Calculated properties

Within GW (G0W0 from PBE), SnGeS2 (Cm) is found to have a calculated band gap Eg of 0.31 eV.

A 2D sheet of PbSb2Te4 was studied in HSEsol, where its calculated band gap Eg equals 1.11 eV.

Hf2GeTiO8 (C222) (on the lattice of Hf2ZrTiO8) was studied in hybrid DFT (HSE06), where its calculated band gap Eg equals 4.31 eV.

alpha-WP2 (uniaxially strained by -1.5% along [010]) was studied in DFT (PBEsol), where its calculated band gap Eg equals 0.00 eV. As measured, unstrained WP2 (Cmc21) has a band gap of 0 eV (a metal, no gap).

Hg2SeS (P-4m2) (-2.4% biaxial strain in the (100) plane) was studied in DFT (LDA), where its calculated band gap Eg equals 0.00 eV.

Mo3WSe8 (Pmm2) (+1.5% biaxial strain in the (010) plane, other dimensions held) was studied in DFT (LDA), where its calculated band gap Eg equals 0.69 eV.

Zn4S3Se (P3m1) (+1% uniaxial strain along [0001]) was studied in HSE06@PBE, where its calculated band gap Eg equals 2.85 eV.

trigonal NbWSe3Te (P3m1) (+2% (0001) biaxial strain) was studied in RPBE, where its calculated band gap Eg equals 0.00 eV.